Calculated properties

* N (space group P-1), -0.75% uniaxial strain along [010]: DFT-LDA average electron effective mass 1.34 m_e
* intermetallic Mn6Co7 (space group R-3m), at 4 GPa: r2SCAN meta-GGA calculated bandgap energy 0.0 eV
* potassium tetrachloroplumbate(II) (K2PbCl4) (space group C2/m), +0.8% biaxial strain in the (001) plane: HSE06 hybrid DFT d_max from Cl to its first coordination shell 3.309 angstrom, lattice strain Δd/d0 of the (001) planes -0.573 %
* PbCdTe2 (space group P3m1): r2SCAN meta-GGA (remark: doubtful) hole effective mass mh* harmonically averaged over directions 0.485 m_e
* cadmium mercury oxide (Cd5HgO6) (space group C2/m), +1.6% biaxial strain in the (001) plane: SevenNet-0 (machine-learned potential) energy difference ΔE with respect to the unstrained lattice 3.871 meV per atom, mean in-plane stress σ∥ (positive = tensile) 2.768 GPa
* CrTi2HfC2N2 (space group Cm), Cm order with 29% unlike pairs: r2SCAN meta-GGA net spin moment 0.3 μB/atom
* coronene (C24H12), at 1 GPa: r2SCAN+D3(BJ)-ATM atomic volume 9 Å³/atom [measured: C24H12 (P21/c) at ambient pressure: volume 9.92 Å³/atom (diffraction)]
* W7Ni (space group Im-3m): PET-OMat-S (machine-learned potential) formation enthalpy 0.1 eV atom⁻¹
* Rb2Pt4SeS5 (space group Cm): evGW0@r2SCAN calculated bandgap energy 2.2 eV
* germanium carbide (GeC) (space group P63/mmc): vdW-DF2 calculated minimum direct band gap 0.649 eV
* Ag3Cu4 (space group I4/mmm), -2% biaxial strain in the (001) plane: DFT (PBEsol) density of states N(E) averaged over approximately EF ± 0.2 eV 0.289 states/eV per atom, energy difference ΔE with respect to the unstrained lattice 1.132 meV per atom, mean in-plane stress σ∥ (positive = tensile) -0.750 GPa
* cadmium nitride (Cd3N2) (space group P-3m1): RPA@r2SCAN formation enthalpy 0.6 eV atom⁻¹ [measured: Cd3N2 (anti-Tl2O3 type, Ia-3): formation enthalpy 162 kJ/mol, or 0.336 eV/atom]
* C2H4P4 (space group Cc): r2SCAN+D3(BJ) average electron effective mass 1.47 m_e
* magnesium cadmium zinc telluride (MgCd2ZnTe4) (space group R3m), -2.25% biaxial strain in the (0001) plane, other dimensions held: r2SCAN meta-GGA average nearest-neighbor distance ⟨dNN⟩ 2.718 angstrom, minimum distance from Cd to its nearest neighbors 2.772 angstrom, d_max from Cd to its first coordination shell 2.800 angstrom
* Mn6S3SeTe2 (space group Cm): PET-OMat-S (machine-learned potential) compression modulus 39 GPa
* NiSiS2Se (space group C2/m): OFR2 (remark: doubtful: it includes the strain energy of another functional's geometry) formation enthalpy -0.5 eV atom⁻¹
* NaGaSb (space group C2/m): PET-OMat-S (machine-learned potential) lowest zone-centre optic mode frequency (negative when imaginary) 53.28 cm⁻¹
* NbMo8 (space group I4/mmm), +0.5% biaxial strain in the (001) plane: HSE06 hybrid DFT density of states N(E) averaged over approximately EF ± 0.2 eV 0.404 states/eV per atom
* rubidium lithium chromium hydride (Rb2LiCrH6) (space group P-3m1): DFT-LDA largest on-site spin moment 2.817 Bohr magnetons
* Cd4Be3S6Se (space group R3m): PET-OMat-S+D3(BJ) (machine-learned potential) Voigt–Reuss–Hill shear modulus 22.53 GPa, aggregate Young's modulus Y (VRH) 60.58 GPa, C11 86.32 GPa, C12 43.35 GPa, C13 47.26 GPa, C33 157.9 GPa
* LaMnAl6 (space group P4/mmm), no spin: r2SCAN meta-GGA atomic volume 19 Å³/atom
* Cs2SiF6 (space group Fm-3m): DFT-LDA atomic volume 16 Å³/atom [measured: volume 19.52 Å³/atom (diffraction)]
* intermetallic Mn5Rh (space group Cmmm): DFT (PBEsol) atomic volume 11 Å³/atom
* lanthanum palladium aluminum silicide (La2Pd4Al3Si) (space group P-4m2), +1.6% biaxial strain in the (100) plane: r2SCAN+SOC (remark: doubtful) density of states N(E) averaged over approximately EF ± 0.2 eV 0.584 states/eV per atom